Simulation summary

Al2Ga2SiO8 [C2/m] | PBEsol | mean distance from the Al site to its 6 nearest neighbours: 1.917 Å
ordered Ga0.25Al0.75N [Cm], -2.25% (001) biaxial strain | HSE06@PBE | calculated smallest direct gap: 5.054 eV [measured: Ga0.25Al0.75N (alloy, wurtzite, P63mc): band gap = 5.25 eV (film, 300 K, deep-UV photoluminescence)]
Ag3Zn3CdSn [Pmm2], +0.8% (100) biaxial strain | r2SCAN | calculated band gap: 0.00 eV
WMo3S8 [Pmm2], -2.4% biaxial strain in the (010) plane | HSE06@PBE | calculated smallest direct gap: 1.734 eV
Li8PbO6 [R-3] | PBE (remark: without LO-TO splitting) | highest zone-center phonon: 598 cm-1
Li5Cl4Br [I4/mmm], at 16 GPa | r2SCAN+rVV10 (remark: without LO-TO splitting) | highest zone-center phonon: 488 cm-1 [measured: LiBr0.2Cl0.8 (alloy, Fm-3m): highest zone-centre phonon = 189 cm⁻¹ (film, 295 K, far-infrared transmission minimum)]
VSn2S6 [P-3m1] | r2SCAN+D3(BJ) | density of states within about 0.2 eV of the Fermi level: 0.287 states/eV per atom | spin polarisation near the Fermi level: 91.63 % | largest spin moment on one atom: 1.279 μB
KBiF4 [R-3m] | r2SCAN | calculated band gap: 5.22 eV
YSc2InN4 [P2/m] | WC | calculated band gap: 0.72 eV
beta-GaSe [P6_3/mmc] | GW (G0W0@PBE) | calculated smallest direct gap: 1.792 eV [measured: smallest direct gap = 1.97 eV (powder, diffuse reflectance)]
Ni6MoSi6 [P6/mmm], +1.2% (0001) biaxial strain | PBE | strain normal to the (0001) plane: -0.606 %
W7Ta [C2/m] | PBEsol | formation energy: -0.06 eV/atom